First-principles data

Compound  Space group  System  Theory  Remark  Result  experiment
β-NaFeO2-type zinc germanium nitride  -  -1% [100] uniaxial strain  r2SCAN  -  cell volume per atom 11.3 A^3/atom  unstrained ZnGeN2 (Pna21): volume 11.40 Å³/atom (diffraction)
Rb3TlCl4  I4/mmm  -1.5% biaxial strain in the (100) plane  PET-OMat-S (machine-learned potential)  -  cell volume per atom 35.9 A^3/atom  -
Mg2Cu3S4Te  R3m  +3% uniaxial strain along [0001]  LDA  -  cell volume per atom 20.4 A^3/atom  -
monoclinic Mg₂SnS₃O  Cm  -  PBEsol  -  cell volume per atom 21.3 A^3/atom  -
Cd2ZnS3  Imm2  -  PBEsol  -  cell volume per atom 22.8 A^3/atom  -
SnPbSi2O8  Cmmm  -  HSEsol  -  computed minimum direct energy gap 2.710 eV  -
tetragonal TiTa₂ intermetallic  I4/mmm  -  HSE06  doubtful: it relaxed to a cell whose proportions differ from the given one's by over 8%  cell volume per atom 17.9 A^3/atom  -
La2Si3  Imm2  -  rSCAN  -  computed bandgap energy 0.00 eV  -